Simulation summary

## α-magnesium chloride [#166], biaxially strained by +1.2% in the (0001) plane
MACE-MPA-0+D3(BJ) (machine-learned potential) results
atomic volume: 22.2 Å3/atom
observed: unstrained MgCl2 (R-3m): volume = 21.88 Å³/atom (diffraction)

## TaNbN2 [P-6], -3% biaxial strain in the (0001) plane
DFT (PBEsol) results
DOS near EF (about ±0.4 eV): 0.126 states/eV per atom
strain energy Es: 44.51 meV/atom
average in-plane stress (tensile positive): -21.64 GPa

## FePt2Au [P4/mmm]
DFT (PBEsol) results
remark: not the ground state
isotropic aggregate VP: 4.297 km s⁻¹
polycrystalline transverse sound velocity: 2.075 km s⁻¹
Debye temperature from elastic constants: 282.5 K

## Ti5SiN8 [#216], biaxially strained by +2% in the (001) plane
DFT (r2SCAN) results
atomic volume: 10.6 Å3/atom

## rutile tin dioxide, biaxially strained by +1.2% in the (001) plane
PET-OMat-S+D3(BJ) (machine-learned potential) results
atomic volume: 12.6 Å3/atom
observed: unstrained SnO2 (P42/mnm): volume = 11.92 Å³/atom (diffraction)

## BaYMn2O5 [#123], in the ferromagnetic phase
DFT (LDA) results
magnetic moment: 0.83 μB/atom
observed: BaYMn2O5 (P4/nmm): saturation moment per atom = 0.1056 μB (powder, magnetization)

## CuTaO3 [#167]
vdW-DF-C09 results
Debye temperature from elastic constants: 428.2 K

## TiTaVSi6 [#3]
WC results
remark: doubtful: it includes the strain energy of another functional's geometry
formation enthalpy: -0.57 eV atom⁻¹

## Al6AsSb5 [#8]
MACE-MPA-0 (machine-learned potential) results
G_Hill: 25.75 GPa
VRH-averaged elastic modulus E: 66.79 GPa
isotropic Poisson ratio (VRH): 0.297
theoretical Vickers hardness (Hv, empirical model): 3.888 GPa
isotropic aggregate VP: 4.676 km s⁻¹
polycrystalline transverse sound velocity: 2.513 km s⁻¹

## ordered GaSe0.5S0.5 [#11]
PET-OMAD-S+D3(BJ) (machine-learned potential) results
formation enthalpy: -0.57 eV atom⁻¹

## RuNbO4 [#65]
SevenNet-0 (machine-learned potential) results
atomic volume: 11.6 Å3/atom

## Ag3ClBr2 [#164]
RPBE results
lowest zone-center optical phonon frequency (negative if imaginary): 17.62 cm-1